DFT results

r2SCAN meta-GGA predicts that hexagonal ScZrSnN in P-6m2 has a formation enthalpy of -1.36 eV atom⁻¹.
PET-MAD-S 1.6 (machine-learned potential) gives hexagonal Ti4PbC2Se in P-6m2 a lowest ω_opt(Γ) (< 0 if imaginary) of 55.63 cm^-1.
r2SCAN meta-GGA gives hexagonal YbPt5 in P6/mmm a N(E) within ~0.2 eV of EF of 0.554 states/eV per atom.
r2SCAN meta-GGA gives RbCuAg2Se2 in C2/m a computed E_gap of 1.83 eV.
r2SCAN+D3(BJ) gives orthorhombic stannous oxide (SnO) in Cmce (at 6 GPa) a CBM effective mass of 0.24 m_0.
HSE06 hybrid DFT gives chalcopyrite copper gallium disulfide a crystal density of 4.337 g cm⁻³, a mean NN distance of 2.298 angstrom, a lattice parameter a of 5.360 angstrom, a c-axis lattice parameter of 10.52 angstrom and an avg. NN distance at the Cu site (4 neighbors) of 2.324 angstrom. In the lab, it shows a density of 4.35 g/cm³ (chalcopyrite) and a = 5.35 Å (chalcopyrite, 300 K).
HSE06 hybrid DFT predicts that KNaPH in P3m1 (+1.5% uniaxial strain along [11-20]) has a computed lowest direct bandgap of 2.117 eV, a hole eff. mass (directional harmonic avg.) of 0.978 m_0, an E_strained − E_unstrained of 0.550 meV/atom and a uniaxial normal stress (compression negative) of 0.573 GPa.
BEEF-vdW gives tetragonal barium zincate (BaZnO2) in P4/nmm a V/N of 15.8 Å³/atom. When BaZnO2 (P3121) is measured, the volume is 17.00 Å³/atom (diffraction).
PET-OMat-S (machine-learned potential) gives tetragonal FeNiCu2 in P4mm (remark: without LO-TO splitting) a highest Γ-point phonon frequency of 277 cm^-1.
r2SCAN meta-GGA predicts that orthorhombic Mg3YTe4 in Cmmm ((001)-plane biaxial strain: +3%) has a first-shell Te bond distance (max.) of 3.152 angstrom and an ε⊥ (normal to the (001) plane) of -1.809 %.
DFT (PBEsol) predicts that monoclinic Ta5Au7 in C2/m (at the lattice parameters of V5Au7) has a N(E) within ~0.4 eV of EF of 0.671 states/eV per atom.
HSE06 hybrid DFT gives monoclinic IrSnTe4 in C2/m a computed E_gap of 0.00 eV.
DFT (PBEsol) gives monoclinic Si6S5 in C2/m a crystal density of 2.457 g cm⁻³, a mean NN distance of 2.204 angstrom, a lattice parameter a of 5.781 angstrom, a b of 13.18 angstrom, a c-axis lattice parameter of 5.833 angstrom and a conventional unit cell angle β of 90.98 degrees.
rMS-RPBEl predicts that monoclinic AuAsTe in C2/c (remark: doubtful: it includes the strain energy of another functional's geometry) has a formation enthalpy of -0.09 eV atom⁻¹.
DFT-LDA gives rhombohedral RbTaBr6 in R-3m (at the lattice parameters of RbTaCl6) a CBM effective mass of 1.04 m_0.
r2SCAN+D3(BJ) predicts that InSe in C2/m (-2% uniaxial strain along [100]) (remark: doubtful: it relaxed to a cell whose proportions differ from the given one's by over 8%) has a V/N of 27.1 Å³/atom.